DFT results

MgV2O6 (C2/m) by GGA-PBEsol → mean atomic volume 13.2 Å^3/atom; vs lab value: volume = 11.28 Å³/atom (diffraction)